Simulation summary

formula & symmetry & case & experiment & functional & remark & result \\
\hline
Co5Cu3 & R-3m, No. 166 & +2.25% biaxial strain in the (0001) plane & - & PBEsol+DMFT & - & largest screened d-shell local moment in the paramagnetic phase 1.141 Bohr magnetons; largest unscreened (instantaneous) d-shell local moment 1.683 Bohr magnetons; mass enhancement factor 2.780 \\
Ba3Sr3Pb2SbGe3 & C2, No. 5 & +1% biaxial strain in the (010) plane & - & WC & - & N(E) within ~0.4 eV of EF 0.518 states/eV per atom \\
Pd4In & Imma, No. 74 & on the lattice of Au4In & - & r2SCAN-L & - & N(E) within ~0.2 eV of EF 0.921 states/eV per atom \\
ordered Hf0.8Ti0.2Se1.6Te0.4 & P3m1, No. 156 & - & - & HSE06 hybrid DFT & doubtful: it includes the strain energy of another functional's geometry & ΔEf -1.36 eV per atom \\
TaSn2 & Fddd, No. 70 & - & volume = 22.04 Å³/atom (diffraction) & PET-OMAD-S (machine-learned potential) & - & cell volume per atom 21.8 Å³ per atom \\
PtMoSe4 & C2/m & - & - & r2SCAN+rVV10 & - & cell volume per atom 21.4 Å³ per atom \\
Ti5Pt4NiGe5 & R3m, No. 160 & at 6 GPa & - & PET-OMat-S (machine-learned potential) & - & cell volume per atom 16.8 Å³ per atom \\
C9H6FNO3S & P-1, No. 2 & - & volume = 11.53 Å³/atom (298 K, diffraction) & PBEsol+D3 & - & cell volume per atom 9.9 Å³ per atom \\
C12H6N2O2S & P21/c & at 6 GPa & C12H6N2O2S (P21/c) at ambient pressure: volume = 10.99 Å³/atom (120 K, diffraction) & rVV10 & doubtful: the cell isn't fully relaxed & cell volume per atom 8.8 Å³ per atom \\
LiLa2FeO6 & R-3, No. 148 & -3% biaxial strain in the (11-20) plane & - & HSEsol & not the ground state & maximum local spin moment 2.648 Bohr magnetons \\
B2S2O9 & C2, No. 5 & +0.5% biaxial strain in the (001) plane & - & rev-vdW-DF2 & - & calculated band gap 6.63 eV \\
NbRu4Co3 & Cmm2, No. 35 & at 1.5 GPa & - & GGA-PBEsol & - & N(E) within ~0.2 eV of EF 1.170 states/eV per atom; spin polarization ratio near the Fermi energy 6.78 %; maximum local spin moment 0.391 Bohr magnetons \\
FeNi3Pt4 & I4/mmm, No. 139 & - & - & GGA-PBEsol & - & mass density 16.16 g/cc; ⟨dNN⟩ 2.617 Å; unit-cell parameter a 5.375 Å; cell parameter along the c axis 7.200 Å; ⟨dNN⟩ (Fe site, 12-fold coordination) 2.641 Å \\
Y6ScInN8 & P2/m & +1.6% uniaxial strain along [100], other dimensions held & - & r2SCAN meta-GGA & - & harmonic mean of the directional hole effective masses 0.488 m_0; energy relative to the unstrained structure 3.395 meV/atom; applied uniaxial stress (σ > 0 for tension) 5.111 GPa \\
Nb5AlC2 & P-6m2, No. 187 & - & - & MN12-SX & - & N(E) within ~0.2 eV of EF 0.409 states/eV per atom \\
Nb3WCo2Si4 & C2 & - & - & GGA-PBEsol & - & lowest ω_opt(Γ) (< 0 if imaginary) 97.60 cm^-1 \\